crystal  space group  system  theory  remark  result  lab value
Fe6InSb  P4/mmm  -  r²SCAN  -  density of states within about 0.2 eV of the Fermi level 0.411 states/eV per atom; spin polarisation near the Fermi level -18.75 %; largest spin moment on one atom 2.828 μB; orbital moment of the most magnetic element 0.055 μB  -
SrCo2O3  Cmmm  +3.38% shear strain between [001] and [010]  r²SCAN  doubtful  largest spin moment on one atom 1.239 μB  -
GeO2  Ama2  -  HSE06+BSE  -  median energy of the optical transitions 9.370 eV  -
TaVB4  Pmma, orthorhombic  -  HSE  without LO-TO splitting  top optical phonon 966 cm-1  -
SrMgO2  Cmcm, orthorhombic  -  GGA-PBEsol  -  volume 13.8 Å³/atom  -
CrRuIrGa  R3m, rhombohedral  uniaxial strain ∥ [1-100]: +2%  PET-OMat-S (machine-learned potential)  -  volume 13.9 Å³/atom  -
Co4Si  I4/m  spins up-up-down  GGA-PBEsol  doubtful  net moment 0.12 μB/atom  -
Y3ScBi4O12  Pm, monoclinic  -  HSE  -  density 7.315 g/cm³; mean distance to the nearest neighbour 2.132 Å; lattice constant a 5.874 Å; lattice constant b 8.410 Å; lattice constant c 6.169 Å; β of the conventional cell 93.87 °  -
MoO3  P-42_1m, tetragonal  -  M06-SX  -  computed smallest direct gap 2.754 eV; median energy of the optical transitions 6.407 eV  MoO3 (orthorhombic alpha-MoO3, Pnma): smallest direct gap 3.2 eV (nanostructure, diffuse reflectance spectroscopy)
CuInNiSn2  P3m1, trigonal  -  MACE-MPA-0 (machine-learned potential)  -  lowest optical phonon at the zone centre (negative if imaginary) 49.85 cm⁻¹  -
CsRb2Ag3As2  R-3m  -4.5% biaxial strain in the (0001) plane  HSE  -  computed band gap 1.76 eV  -
Bi7PS12  Pm  -  rev-vdW-DF2  -  mean electron mass 0.65 m_e  -